DFT results

La<sub>4</sub>N<sub>2</sub>S<sub>3</sub> [C2/c] was studied in DFT (PBEsol) (remark: without LO-TO splitting), where its highest optical phonon frequency at Γ equals 537 cm-1.

the cesium calcium magnesium sulfide Cs<sub>2</sub>CaMg<sub>2</sub>S<sub>4</sub> [C2/m] was studied in DFT (PBEsol), where its theoretical minimum direct energy gap equals 2.879 eV.

Within HSE03, half-Heusler IrZrSb (-3.6% biaxial strain in the (001) plane) is found to have a theoretical minimum direct energy gap of 2.312 eV. In the lab, unstrained IrZrSb (F-43m) shows a smallest direct gap of 1.9 eV (powder, diffuse reflectance).

Within r2SCAN meta-GGA, PbN3Cl [P21/m] (uniaxial strain ∥ [001]: +1.6%) is found to have a volume per atom of 17.3 Å^3/atom.

the yttrium carbide Y<sub>3</sub>C [R-3m] was studied in OFR2, where its theoretical electronic band gap equals 0.00 eV.

Within DFT (PBEsol), HgCd<sub>2</sub>MgSeTe<sub>3</sub> [Cm] is found to have a heat of formation of -0.46 eV atom⁻¹.

Within evGW@r2SCAN, Ag<sub>2</sub>MgGeS<sub>4</sub> [I-42m] is found to have a theoretical electronic band gap of 2.51 eV.

Within DFT (PBEsol), the platinum rhodium boride PtRhB<sub>2</sub> [I-4m2] is found to have an electronic density of states near the Fermi level (within about 0.2 eV) of 0.477 states/eV per atom and a Fermi-surface average of v<sub>F</sub> of 4.823 10⁵ m/s.